First-principles data

- BaN2 (space group I4/mmm): PBEsol+D3(BJ) density of electronic states g(E) within roughly 0.2 eV on either side of the Fermi level 0.531 states/eV per atom, mean Fermi velocity ⟨v$_F$⟩ 5.799 10⁵ m/s
- KHgCl3 (space group Pm-3m), at 2 GPa: r2SCAN density of electronic states g(E) within roughly 0.2 eV on either side of the Fermi level 0.037 states/eV per atom
- HfZr3 (space group P63/mmc), +0.8% biaxial strain in the (0001) plane: PBEsol density of electronic states g(E) within roughly 0.2 eV on either side of the Fermi level 0.925 states/eV per atom, avg. in-plane stress (+ = tension) 1.372 GPa
- HfTa$_3$ (space group Cmmm), +1.5% uniaxial strain along [001]: PBE density of electronic states g(E) within roughly 0.2 eV on either side of the Fermi level 1.482 states/eV per atom
- LaAg (space group Pm-3m): r2SCAN density of electronic states g(E) within roughly 0.2 eV on either side of the Fermi level 0.858 states/eV per atom, mean Fermi velocity ⟨v$_F$⟩ 5.292 10⁵ m/s
- ZrW$_3$Si$_4$ (space group Pmm2): rSCAN density of electronic states g(E) within roughly 0.2 eV on either side of the Fermi level 0.384 states/eV per atom
- Hf$_2$TiMoSi$_4$ (space group Pmmm): revPBE density of electronic states g(E) within roughly 0.2 eV on either side of the Fermi level 0.601 states/eV per atom
- TiVO$_4$ (space group Cmmm): LDA density of electronic states g(E) within roughly 0.2 eV on either side of the Fermi level 0.496 states/eV per atom, spin polarisation near the Fermi level 82.48 %, max. atomic spin moment m$_s$ 0.756 Bohr magnetons
- Si3C2Sn (space group P3m1): LDA (remark: doubtful: the k-mesh, or the interpolation on it, may be too coarse) density of electronic states g(E) within roughly 0.2 eV on either side of the Fermi level 0.330 states/eV per atom
- cubic SrRuO3 (space group Pm-3m): LDA density of electronic states g(E) within roughly 0.2 eV on either side of the Fermi level 0.892 states/eV per atom, spin polarisation near the Fermi level 8.23 %, max. atomic spin moment m$_s$ 0.457 Bohr magnetons [experiment: SrRuO3 (Pnma): ordered moment = 1.4 μB (for Ru, neutron powder diffraction)]
- VAg$_3$ (space group Pm-3m), +1% uniaxial strain along [111]: PBEsol density of electronic states g(E) within roughly 0.2 eV on either side of the Fermi level 0.713 states/eV per atom, mean Fermi velocity ⟨v$_F$⟩ 3.325 10⁵ m/s, spin polarisation near the Fermi level 39.82 %, max. atomic spin moment m$_s$ 2.990 Bohr magnetons
- NaLaAg$_2$Zn$_2$ (space group Cm), -0.8% uniaxial strain along [010]: PBE density of electronic states g(E) within roughly 0.2 eV on either side of the Fermi level 0.634 states/eV per atom, strain energy per atom 0.329 meV atom⁻¹, uniaxial stress (+ tensile, − compressive) -0.490 GPa
- Cu$_2$AuAg (space group Pmm2): PBE+D3 density of electronic states g(E) within roughly 0.2 eV on either side of the Fermi level 0.284 states/eV per atom
- hexagonal close-packed lutecium: PBEsol density of electronic states g(E) within roughly 0.2 eV on either side of the Fermi level 1.638 states/eV per atom, mean Fermi velocity ⟨v$_F$⟩ 3.048 10⁵ m/s, Drude plasma energy ħω_p averaged over directions 4.392 eV, in-plane Drude plasma frequency 3.716 eV, Drude plasma energy ħω_p along the c axis 5.500 eV, product of resistivity and electron mean free path, averaged over directions 9.368 10⁻¹⁶ Ω m²
- TaZr$_2$NbSi$_4$ (space group Pmmm): PBEsol density of electronic states g(E) within roughly 0.2 eV on either side of the Fermi level 0.487 states/eV per atom
- damiaoite (PtIn$_2$): PBE density of electronic states g(E) within roughly 0.2 eV on either side of the Fermi level 0.396 states/eV per atom, mean Fermi velocity ⟨v$_F$⟩ 11.05 10⁵ m/s